Relaxed structures from a DFT study of interstitial Co in InSb (F-43m)

They can include metastable forms and reference structures, such as a clean host or a free molecule. Learned potentials proposed many of the starting structures, and made any amorphous part.

A periodic cell (CoIn27Sb27, charge -2, net moment 3 μB), relaxed in DD-RSH-CAM with forces of up to 0.16 eV/Å left:
55
Lattice="9.7811 0 -9.7811 0 9.7811 -9.7811 9.7811 9.7811 0" pbc="T T T"
Sb 14.71 14.657 -17.956
Sb 11.42 11.487 -17.919
Sb 17.966 17.925 -17.949
In 13.037 9.824 -16.312
In 13.059 16.276 -16.333
In 16.353 19.528 -16.349
Sb 11.425 8.172 -14.683
Sb 8.138 11.417 -14.69
Sb 14.681 11.446 -14.678
Sb 17.971 14.644 -14.697
Sb 11.408 14.73 -14.661
Sb 14.728 17.89 -14.719
In 9.785 9.805 -13.06
In 16.334 16.268 -13.059
In 16.309 9.829 -13.038
In 6.493 12.991 -13.039
In 13.028 13.057 -13.048
In 13.054 19.356 -13.03
Co 12.922 16.389 -12.934
Sb 11.438 4.892 -11.429
Sb 8.166 8.153 -11.439
Sb 14.69 8.182 -11.413
Sb 4.855 11.33 -11.447
Sb 11.412 11.423 -11.41
Sb 17.923 11.486 -11.409
Sb 8.126 14.628 -11.405
Sb 14.655 14.719 -11.422
Sb 11.316 17.959 -11.32
In 6.497 3.288 -9.76
In 9.81 6.536 -9.803
In 6.516 9.748 -9.799
In 13.057 9.81 -9.782
In 3.294 13.028 -9.812
In 9.762 13.013 -9.773
In 12.998 16.298 -9.763
In 9.712 0.098 -9.713
Sb 8.144 4.967 -8.158
Sb 4.864 8.161 -8.153
Sb 11.443 8.161 -8.159
Sb 8.155 11.362 -8.157
Sb 14.698 11.414 -8.129
Sb 11.413 14.62 -8.132
In 9.751 3.299 -6.513
In 0.027 6.509 -6.528
In 6.499 6.544 -6.505
In 9.789 9.753 -6.522
In 6.547 13.02 -6.548
In 13.033 12.979 -6.49
Sb 4.886 4.873 -4.89
Sb 8.143 8.169 -4.868
Sb 11.454 11.313 -4.847
In 3.283 6.54 -3.269
In 9.827 13.015 -3.286
In 9.742 6.522 -3.222
In 6.533 6.526 -0.017

A periodic cell (CoIn27Sb27, net moment 3 μB), relaxed in DD-RSH-CAM:
55
Lattice="9.7811 0 -9.7811 0 9.7811 -9.7811 9.7811 9.7811 0" pbc="T T T"
Sb 14.667 14.643 -17.96
Sb 11.371 11.397 -17.934
Sb 17.908 17.925 -17.943
In 12.979 9.786 -16.279
In 16.252 13.035 -16.286
In 19.513 16.31 -16.284
Sb 8.116 11.4 -14.687
Sb 14.636 11.398 -14.664
Sb 11.413 14.645 -14.706
Sb 17.9 14.659 -14.67
Sb 14.662 17.899 -14.709
Sb 11.363 8.153 -14.648
In 12.992 6.524 -13.026
In 9.725 9.779 -13.035
In 16.268 9.777 -13.04
In 13.009 13.026 -13.043
In 19.526 13.034 -13.04
In 16.271 16.285 -13.045
Sb 8.149 14.737 -11.452
Sb 11.384 4.874 -11.412
Sb 8.115 8.132 -11.405
Sb 14.648 8.146 -11.417
Sb 4.809 11.337 -11.394
Sb 11.374 11.407 -11.415
Sb 17.9 11.408 -11.414
Sb 14.642 14.657 -11.419
Sb 11.383 17.931 -11.417
Co 7.192 12.301 -10.49
In 12.998 3.244 -9.776
In 9.752 6.501 -9.791
In 16.272 6.516 -9.79
In 13.015 9.775 -9.805
In 19.526 9.775 -9.793
In 16.272 13.036 -9.786
In 9.823 13.095 -9.783
In 13.001 16.278 -9.809
In 6.422 9.618 -9.719
Sb 8.127 4.878 -8.156
Sb 11.409 8.128 -8.182
Sb 14.645 11.4 -8.168
Sb 4.798 8.078 -8.072
Sb 8.107 11.4 -8.123
Sb 11.394 14.692 -8.113
In 13.025 6.489 -6.563
In 9.747 3.246 -6.53
In 6.517 6.485 -6.503
In 9.791 9.73 -6.545
In 16.274 9.77 -6.546
In 13.024 13.013 -6.533
Sb 4.829 4.901 -4.89
Sb 8.117 8.168 -4.9
Sb 11.371 11.42 -4.907
In 9.809 6.538 -3.354
In 6.463 3.262 -3.33
In 12.989 9.721 -3.346
